First-principles data

With r²SCAN, we obtain for Mo$_{2}$RhCu [Pmmm] (on the lattice of Mo2RhPt) an electrical resistivity at 300 K of 21.4 μΩ-cm.

Calculations on Sc$_{2}$C [Pnnm] with PBEsol (remark: doubtful) yield an electrical resistivity at 300 K of 162.0 μΩ-cm.

With PBEsol, we obtain for V2W2CN3 [Pmm2] an electrical resistivity at 300 K of 29.6 μΩ-cm.

Calculations on Mo$_{4}$AlGeC$_{2}$ [P$\bar{6}$m2] with PBEsol yield an electrical resistivity at 300 K of 33.9 μΩ-cm.

With PBEsol, we obtain for HfTaGe [Fmmm] an electrical resistivity at 300 K of 30.5 μΩ-cm.

Calculations on W$_{2}$IrCo [P4/mmm] with r²SCAN yield an electrical resistivity at 300 K of 10.6 μΩ-cm.

With PBEsol, we obtain for SiP [I4mm] an electrical resistivity at 300 K of 4.2 μΩ-cm.

With r²SCAN, we obtain for V$_{3}$CN$_{2}$ [Amm2] an electrical resistivity at 300 K of 26.3 μΩ-cm.

With r²SCAN, we obtain for LaCuAl [P$\bar{6}$2m] an electrical resistivity at 300 K of 110.4 μΩ-cm.

With r²SCAN, we obtain for BePd$_{2}$ [I4/mmm] an electrical resistivity at 300 K of 3.4 μΩ-cm.

Calculations on Sc$_{2}$SbTe [P4/mmm] with PBEsol yield an electrical resistivity at 300 K of 25.2 μΩ-cm.

With PBEsol, we obtain for Nb$_{2}$W$_{3}$Al [R$\bar{3}$m] (on the lattice of Nb2V3Al) an electrical resistivity at 300 K of 13.4 μΩ-cm.

Calculations on Cu$_{5}$Si [P$\bar{6}$2m] with r²SCAN yield an electrical resistivity at 300 K of 6.9 μΩ-cm.

Calculations on ScPtCu [Cmcm] with r²SCAN yield an electrical resistivity at 300 K of 22.0 μΩ-cm.

Calculations on AuAg2Zn [I-4m2] (on the lattice of AuCu2Zn) with PBEsol yield an electrical resistivity at 300 K of 2.9 μΩ-cm.

With r²SCAN, we obtain for cubic LaH$_{2}$ an electrical resistivity at 300 K of 21.6 μΩ-cm. Measurements on it find a resistivity of 30 μΩ cm (295 K).